Simulation summary

Q: What does GGA-PBE give for MgZnF4 (Cmmm) (+1.5% shear strain between [010] and [001])?
A: The mean distance to the nearest neighbour is 2.024 Å, the shortest distance from F to its first shell of neighbours is 2.011 Å and the longest distance from F to its first shell of neighbours is 2.081 Å.

Q: What does GGA-PBE give for WS2 (P6_3/mmc) (+3% uniaxial strain along [11-20]) (remark: doubtful: it includes the strain energy of another functional's geometry)?
A: The energy relative to the unstrained cell is 3.044 meV/atom.

Task: estimate the GGA-PBEsol result for InAlPSb (R3m).
Answer: volume 27.2 Å³/atom

Q: What does rev-vdW-DF2 give for MoSnS2Te2 (P-6m2) (at 1.5 GPa)?
A: The change in volume is -3.379 %.

Task: estimate the PBE+D3(BJ) result for WMoS4 (Pm) (+0.75% biaxial strain in the (001) plane).
Answer: hole mass (harmonic mean over directions) 0.638 m_e, energy relative to the unstrained cell 1.612 meV/atom and mean in-plane stress, positive in tension 2.133 GPa

Q: What does DFT-LDA give for a nanosheet of MoReSe4?
A: The density of states within about 0.2 eV of the Fermi level is 0.412 states/eV per atom.

Task: estimate the PET-OMat-S (machine-learned potential) result for Co3Rh (P-6m2).
Answer: volume 11.8 Å³/atom

Task: estimate the GGA-PBEsol result for RbLi2CuO2 (I4mm) (remark: doubtful).
Answer: hole mass (harmonic mean over directions) 2.401 m_e

Q: What does PBE+U give for FeZnMn4O8 (F-43m)?
A: The energy of formation is -1.89 eV/atom.

Task: estimate the PET-OMat-S (machine-learned potential) result for FeCoB2 (P2_1/m).
Answer: energy of formation -0.36 eV/atom

Task: estimate the PBE+D3(BJ) result for CuInBr4 (C2/m) (at 0.5 GPa).
Answer: volume 26.1 Å³/atom

Q: What does GGA-PBEsol give for Fe2OSe (R-3m) (remark: not the ground state)?
A: The density is 6.975 g/cm³, the mean distance to the nearest neighbour is 2.216 Å, the lattice constant a is 3.272 Å, the lattice constant c is 15.92 Å and the mean distance from the Fe site to its 6 nearest neighbours is 2.333 Å.

Q: What does GGA-PBE give for TaNbCo4 (P-3m1)?
A: The net moment is 0.32 μB/atom.

Task: estimate the LAK result for CrTiWN3 (P-3m1) (remark: doubtful: it includes the strain energy of another functional's geometry).
Answer: energy of formation -0.70 eV/atom

Task: estimate the GGA-PBE result for Mg2CdZnSe4 (Pm) (+2% uniaxial strain along [100], other dimensions held).
Answer: energy relative to the unstrained cell 2.669 meV/atom and uniaxial stress, positive in tension 1.586 GPa

Q: What does PBEsol0 give for HfZrO4 (P2_1/m) (+2.4% biaxial strain in the (010) plane)?
A: The calculated band gap is 6.55 eV.

Task: estimate the PET-MAD-S 1.6 (machine-learned potential) result for Hf2TiN3 (Immm) (-3% biaxial strain in the (010) plane).
Answer: volume 10.5 Å³/atom

Q: What does vdW-DF give for BaNiSnTe4 (I-4)?
A: The density of states within about 0.2 eV of the Fermi level is 0.443 states/eV per atom.

Q: What does HSE06@PBE give for Hf3ZrO8 (Pmm2) (+3% biaxial strain in the (010) plane)?
A: The calculated band gap is 6.34 eV.

Task: estimate the GGA-PBEsol result for Fe5Co4Ni (P4/mmm) (-0.5% biaxial strain in the (001) plane).
Answer: lattice constant a 2.805 Å, lattice constant c 13.91 Å, density 8.703 g/cm³, mean distance to the nearest neighbour 2.419 Å, shortest distance from Co to its first shell of neighbours 2.410 Å and longest distance from Co to its first shell of neighbours 2.805 Å

Q: What does EAM (force field) give for Co3PdPt3 (R3)?
A: The lowest optical phonon at the zone centre (negative if imaginary) is 93.44 cm⁻¹.

Q: What does DFT-LDA give for PtHgSeTe (P4/mmm)?
A: The density of states within about 0.2 eV of the Fermi level is 0.511 states/eV per atom and the mean Fermi velocity is 8.774 10⁵ m/s.

Q: What does DFT-LDA give for chalcopyrite MgSiP2 (I-42d)?
A: The volume is 20.4 Å³/atom.
Experimentally, it has a volume of 20.65 Å³/atom (diffraction).

Q: What does rev-vdW-DF2 give for TaReSe4 (P-3m1) (at 6 GPa)?
A: The volume is 19.2 Å³/atom.